Computed values

compound  space group  system  expt.  method  cell volume per atom [Å3/atom]
Ruddlesden-Popper Sr2SnO4  I4/mmm  -  -  rigid-ion Morse (force field)  15
PbSnTeSe  #25  -1% [100] uniaxial strain  -  MS-B86bl  31
RbKSrCr2O8  #160  +3% isotropic strain within the (0001) plane  -  DFT-HSE06  16
Fe11Si  #65  under 3 GPa  -  DFT-PBEsol  11
Sr2YInTe4  #10  -  -  DFT-PBEsol  34
TaW3C2N2  #8  +1.6% [001] uniaxial strain  -  DFT-r2SCAN  11
Al2PAs  #160  -0.8% isotropic strain within the (10-10) plane  -  DFT-r2SCAN  21
PbGe3Te4  #160  under 2 GPa  -  PET-OMat-S (machine-learned potential)  29
tantala  #12  under 3 GPa  Ta2O5 (Pmmm) at ambient pressure: volume 12.73 Å³/atom (diffraction)  PET-OMAD-S (machine-learned potential)  13
Ti2Sb2TeSe  #44  -  -  PET-OMat-S (machine-learned potential)  22
SrCu2O3  Cmmm  -  -  DFT-r2SCAN  13
GeSi5  #13  +3% isotropic strain within the (001) plane  -  DFT-r2SCAN  21
Ca2Pt2Hg  #71  -  -  HISS+SOC  22
Zr6NiGa2  P-62m  -  -  SevenNet-l3i5 (machine-learned potential)  20
21R-silicon carbide  #160  under 2 GPa  SiC (P3m1) at ambient pressure: volume 10.35 Å³/atom (diffraction)  GFN1-xTB (tight binding)  11
ST12 germanium  -  -  volume 20.45 Å³/atom (diffraction)  DFT-r2SCAN  21
PtPdSi2  P21/m  -1% biaxial strain in the (100) plane  -  DFT-PBEsol  15
YPd5Al4  #123  -  -  DFT-r2SCAN  15
TaNb2VO10  Cm  at 8 GPa  -  DFT-r2SCAN  12
In6WO12  #148  +1.5% isotropic strain within the (11-20) plane  unstrained In6WO12 (R-3): volume 12.19 Å³/atom (diffraction)  DFT-r2SCAN  13
FeCu8  #139  -  -  EAM (force field)  12
Na2BaNb2O7  #139  -  -  DFT-r2SCAN  13
WPtS2Se2  #8  -  -  r2SCAN+D3(BJ)  20
Ga2TeS  P-6m2  P3m1 order with 0% unlike pairs  -  r2SCAN+D3(BJ)  26